DFT results

compound, space group, case, functional, remark, result, experiment
laurite (RuS2), -, at 3 GPa, B3LYP, -, computed minimum vertical band gap 2.639 eV, RuS2 (Pa-3) at ambient pressure: smallest direct gap 1.85 eV
WSSe, -, nanosheet, RPBE, -, electron effective mass 0.41 m_0, -
Cr3Re, "P4/mmm, No. 123", -, r2SCAN, -, electronic density of states near the Fermi level (within about 0.2 eV) 0.991 states/eV per atom; average Fermi velocity 3.783 10⁵ m/s, -
CoPdSi4, "R-3m, No. 166", -, PBEsol, -, average volume per atom 14.0 Å³ per atom, -
Cd6Se5Te, Cm, -, bond-order (force field), without LO-TO splitting, highest-frequency Γ mode without LO–TO splitting 226 cm^-1, -
ScY2AlN4, P-42m, -, PBE, -, minimum optical phonon frequency ω_min at the Γ point (imaginary modes negative) 135.2 cm^-1, -
Cu3Au-type La3In, -, -, PBEsol, -, Poisson's ratio from the Hill-averaged bulk and shear moduli 0.288; v_L (polycrystal) 3.158 km s⁻¹; transverse elastic wave velocity in the polycrystal 1.723 km s⁻¹; θ_D^el 182.9 K, -
w-BN, "P63mc, No. 186", -, revPBE+D3(BJ), -, average volume per atom 5.8 Å³ per atom, BN (F-43m): volume 5.91 Å³/atom (diffraction)